formula & symmetry & case & method & remark & result & measured \\
\hline
NbN & Fm-3m & on the lattice of HfN & PBE+SOC & - & average DOS within approximately ±0.2 eV of the Fermi level 0.547 states/eV per atom & - \\
ScInGa2O6 & P3m1 & +1% biaxial strain in the (0001) plane & WC & doubtful & direction-averaged hole mass m$_h$ (harmonic mean) 1.734 mₑ & - \\
B2 CaTl & - & under +1.12% shear between [001] and [110] & PBE & without LO-TO splitting & highest optical phonon frequency at Γ 127 cm-1 & - \\
Hf$_3$Fe$_6$Sn$_2$C & P$\bar{3}$m1 & - & PBEsol & - & mean atomic volume 13.3 Å^3/atom & - \\
face-centered cubic Ru & - & - & RPBE & - & compression modulus 289 GPa & Ru (P63/mmc): bulk modulus 320.8 GPa (298 K, isothermal) \\
PtS$_2$ & P$\bar{3}$m1 & uniaxial strain ε = -0.5% along [11$\bar{2}$0] & PBE+D3(BJ) & - & frequency of the lowest Γ-point optical mode (negative values denote imaginary frequencies) 293.9 cm-1 & - \\
4H diamond (C) & P6$_3$/mmc & uniaxial strain ε = -0.8% along [0001] & PBEsol & - & average lateral strain 0.027 % & - \\
Ga$_2$PAs & P3m1 & ordering with P3m1 symmetry, 33% of pairs unlike & r2SCAN & - & length of lattice vector a 3.930 Å; unit cell dimension c 19.25 Å; theoretical density 4.748 g/cm³; avg. NN distance r$_{NN}$ 2.386 Å & - \\
Mg$_2$GeSnO$_6$ & Cc & +1% biaxial strain parallel to (100) & r2SCAN & - & effective mass of electrons 0.39 mₑ & - \\
InGaPSb & Pmm2 & - & PET-OMAD-S (machine-learned potential) & - & mean atomic volume 26.8 Å^3/atom & - \\
AgGaSSe & - & sheet, on the lattice of InGaSSe & BLYP & - & average DOS within approximately ±0.2 eV of the Fermi level 0.757 states/eV per atom & - \\
Zn$_8$Se$_7$Te & R3m & uniaxial strain ε = -1.5% along [0001] & PBEsol & - & direction-averaged hole mass m$_h$ (harmonic mean) 0.281 mₑ; strain energy E$_s$ 1.641 meV per atom; uniaxial stress (+ tensile, − compressive) -1.448 GPa & - \\
CaZn$_2$Sb$_2$ & I4/mmm & pressure: 4 GPa & PBE+D3 & - & mean atomic volume 23.0 Å^3/atom & CaZn2Sb2 (P-3m1) at ambient pressure: volume 25.50 Å³/atom (diffraction) \\
WSeTe & - & sheet, -1.2% biaxial strain in its plane & PBEsol & - & ionisation energy 4.81 eV & - \\
AlSb & R$\bar{3}$m & pressure: 4 GPa & r2SCAN & doubtful: the k-mesh, or the interpolation on it, may be too coarse & length of lattice vector a 3.187 Å; unit cell dimension c 14.50 Å; avg. NN distance r$_{NN}$ 3.038 Å; minimum distance from Sb to its nearest neighbors 3.038 Å; maximum first-shell bond length around antimony 3.187 Å & - \\
MoSTe & R3m & - & vdW-DF-cx & - & theoretical bandgap 0.43 eV & - \\
monoclinic Fe$_3$Se$_4$ & - & NM calculation & PBEsol & - & theoretical bandgap 0.00 eV & Fe3Se4 (C2/m): band gap 0 eV (metallic, no gap) \\
WVS2Se2 & P-6m2 & - & r2SCAN & - & magnetization M 0.15 μB per atom & - \\
rock-salt AgCl & Fm-3m & - & GW (G₀W₀@PBE) & - & theoretical bandgap 2.18 eV & band gap 3.2 eV (rock-salt, 300 K, indirect) \\
InAuP$_2$O$_6$ & C2 & - & PBE+D3(BJ) & - & theoretical density 5.904 g/cm³; avg. NN distance r$_{NN}$ 1.714 Å; length of lattice vector a 5.329 Å; b lattice parameter 9.272 Å; unit cell dimension c 5.720 Å; β angle of the conventional unit cell 110.8 degrees & - \\
PbHgSeTe & R3m & - & mBJ & - & direction-averaged hole mass m$_h$ (harmonic mean) 0.929 mₑ & - \\
NiTiF6 & Fm-3m & - & PBE & - & theoretical density 3.109 g/cm³; avg. NN distance r$_{NN}$ 1.903 Å; length of lattice vector a 7.781 Å; mean distance d$_{avg}$ of the 6 nearest atoms from the Ti site 1.888 Å & - \\
Bi$_3$SbSe$_2$Te$_4$ & - & 2D form, under an in-plane biaxial strain of +0.75% & PBE0@PBE & - & theoretical bandgap 1.94 eV & - \\
rutile TiO2 & P42/mnm & - & WC & - & theoretical bandgap 1.80 eV & band gap 3.05 eV (rutile) \\
SiGe5N8 & Pm & +1.5% shear strain between [010] and [001] & PBEsol & - & strain energy E$_s$ 0.597 meV per atom; shearing stress 1.056 GPa & - \\
Cd$_5$SSe$_2$Te$_2$ & R3m & uniaxial strain ε = +0.5% along [0001] & Stillinger-Weber (force field) & - & strain energy E$_s$ 0.175 meV per atom; uniaxial stress (+ tensile, − compressive) 0.383 GPa & - \\
ZrHfN$_2$ & P$\bar{6}$m2 & - & PW91 & - & enthalpy of formation -1.73 eV atom⁻¹ & - \\
La$_2$CoTiS$_6$ & P4/mmm & - & PBEsol & doubtful & average DOS within approximately ±0.2 eV of the Fermi level 0.243 states/eV per atom & - \\
CdZnTe$_2$ & P3m1 & -1.5% biaxial strain parallel to (0001) & LDA & - & theoretical minimum direct band gap 0.768 eV & - \\
Pb3C2Ge & I-4m2 & - & LDA & doubtful & average DOS within approximately ±0.2 eV of the Fermi level 0.429 states/eV per atom & - \\
Sr2LaRuO6 & R-3 & - & PBEsol & - & magnetization M 0.30 μB per atom & - \\
Co$_2$GeSi & P2$_1$ & uniaxial strain ε = -1% along [100] & CHGNet 0.3.0+D3(BJ) (machine-learned potential) & - & strain energy E$_s$ 0.331 meV per atom; uniaxial stress (+ tensile, − compressive) -0.995 GPa & - \\